DFT results

| formula | symmetry | case | functional | remark | result | measured |
|---|---|---|---|---|---|---|
| WAlO4 | C2/m | -1.2% biaxial strain in the (001) plane | HSE06 hybrid DFT | - | theoretical energy band gap 2.36 eV | - |
| CHP5O3 | Cc | - | rVV10 | - | theoretical energy band gap 0.86 eV | - |
| rhombohedral ordered Hg0.125Cd0.375Zn0.5Te | R3m | shear strain of +3.6% between the [0001] and [1-100] directions | MACE-MPA-0 (machine-learned potential) | - | strain energy Es 1.779 meV/atom; τ 0.480 GPa | - |
| tetragonal NiIr7 | I4/mmm | - | HSE06 hybrid DFT | - | volume 13.6 A^3/atom | - |
| CsNaMg2P2 | P4mm | - | HSE06 hybrid DFT | - | lattice constant a 4.368 Å; length of lattice vector c 8.528 Å; density 2.719 g/cm3; mean nearest-neighbor separation 2.857 Å | - |
| orthorhombic SrMn3O4 | Cmmm | - | HSE06 hybrid DFT | - | total magnetic moment per atom 1.38 μ_B/atom | - |
| tetragonal BaTiPb2O6 | P4mm | - | HSE06 hybrid DFT | - | theoretical smallest direct gap 2.388 eV | - |
| monoclinic gadolinium titanate | C2/m | - | CHGNet 0.3.0 (machine-learned potential) | - | softest optical mode frequency at q = 0 (negative if unstable) 68.88 1/cm | - |
| orthorhombic Zn2LiGaSe4 | Amm2 | - | PBE0 | - | theoretical smallest direct gap 1.867 eV; median energy of optical transitions 7.195 eV | - |
| monoclinic Ce4IrSeS2 | P2/m | - | MACE-MPA-0 (machine-learned potential) | - | Hill shear modulus 33.22 GPa; Hill Young's modulus EH 84.09 GPa; polycrystalline Poisson's ratio ν (Hill average) 0.266; isotropic aggregate VP 3.714 km s⁻¹; polycrystalline transverse sound velocity 2.098 km s⁻¹; Debye characteristic temperature from elastic data 238.8 K | - |
| monoclinic YSc4GaN6 | P2/m | - | HSE06 hybrid DFT | - | theoretical smallest direct gap 1.346 eV | - |
| trigonal ordered InSe0.5S0.5 | P-3m1 | - | DFT-LDA | - | formation enthalpy -0.54 eV/atom | - |
| triclinic C14H12O8S4 | P-1 | under uniaxial strain of +1% in the [001] direction, other dimensions fixed | rVV10 | doubtful | average electron effective mass 3.36 mₑ | - |
| triclinic C9H5N | P-1 | at 2 GPa | HSE06+D3(BJ) | - | volume 9.6 A^3/atom | C9H5N (P-1) at ambient pressure: volume = 11.28 Å³/atom (120 K, diffraction) |
| trigonal In3AsSb2 | P-3m1 | ordering with P-3m1 symmetry, 17% of pairs unlike | MS-PBEl | doubtful: it includes the strain energy of another functional's geometry | total energy with respect to the P-3m1 configuration with 33% unlike-atom pairs 0.767 meV/atom | - |
| wurtzite InP | P63mc | +1.5% shear strain between [0001] and [1-100] | HSE06 hybrid DFT | - | average electron effective mass 0.09 mₑ | InP (P63mc): electron mass = 0.078 m_e (nanostructure, along c, magneto-photoluminescence up to 29 T) |
| monoclinic Sb2B2PAs3 | Cm | - | r2SCAN meta-GGA | - | density of electronic states g(E) within roughly 0.2 eV on either side of the Fermi level 0.157 states/eV per atom | - |
| monoclinic W2Pt4Ni3 | C2/m | - | optB86b-vdW | doubtful: it includes the strain energy of another functional's geometry | formation enthalpy -0.27 eV/atom | - |
| rhombohedral CuPdSn6 | R-3 | - | DFT (PBEsol) | - | K0 69 GPa | - |
| rhombohedral Co3PtCu | R3m | at 5 GPa | DFT (PBEsol) | - | density of electronic states g(E) within roughly 0.2 eV on either side of the Fermi level 0.924 states/eV per atom; near-EF spin polarization -65.56 %; maximum local spin moment 1.720 Bohr magnetons | - |
| tetragonal Ca2MnGe2O7 | P-421m | - | PBE+U | - | lattice constant a 8.180 Å; length of lattice vector c 5.265 Å | - |
| L21 Co2FeSi | - | - | optPBE-vdW | - | total magnetic moment per atom 1.33 μ_B/atom | saturation moment per atom = 1.477 μB (L2_1, 10.2 K) |
| monoclinic AgSn2Se3 | C2/c | - | MACE-MPA-0 (machine-learned potential) | - | Hill shear modulus 18.88 GPa; Hill Young's modulus EH 50.49 GPa; maximum phonon frequency at Γ (simulation cell) 139.9 1/cm; relative energy E_rel (reference: Immm ordering) -0.513 meV/atom; polycrystalline Poisson's ratio ν (Hill average) 0.337; isotropic aggregate VP 3.444 km s⁻¹ | - |
| rhombohedral stannic sulfide | R-3m | at 2 GPa | r2SCAN meta-GGA | - | average electron effective mass 0.42 mₑ | - |
| hexagonal AgGe | P6/mmm | - | PET-OMAD-S (machine-learned potential) | - | volume 20.0 A^3/atom | - |
| Fe5Co6In | Immm | -0.8% biaxial strain in the (001) plane | BEEF-vdW | - | density of electronic states g(E) within roughly 0.4 eV on either side of the Fermi level 0.785 states/eV per atom; near-EF spin polarization -59.85 %; maximum local spin moment 2.767 Bohr magnetons | - |
| tetragonal Ta8Pt | I4/mmm | - | EAM (force field) | - | Hill shear modulus 63.59 GPa; Hill Young's modulus EH 171.7 GPa; c11 249.4 GPa; c12 163.2 GPa; c13 161.1 GPa; c33 249.0 GPa | - |
| rhombohedral MnBi2AlO6 | R3 | - | PBEsol+SOC | - | total magnetic moment per atom 0.40 μ_B/atom | - |
| hexagonal Ti2ZrRuN4 | P-6m2 | - | r2SCAN+D3(BJ)-ATM | - | formation enthalpy -1.03 eV/atom | - |
| tetragonal SrRhAg2F8 | I-4m2 | at 2 GPa | r2SCAN meta-GGA | - | total magnetic moment per atom 0.08 μ_B/atom | - |
| tetragonal Al2Ni | I41/amd | - | r2SCAN meta-GGA | - | density of electronic states g(E) within roughly 0.2 eV on either side of the Fermi level 0.376 states/eV per atom | - |
| NbNi2Al8 | Immm | +1.5% biaxial strain in the (100) plane | PET-OMAD-S (machine-learned potential) | - | volume 15.0 A^3/atom | - |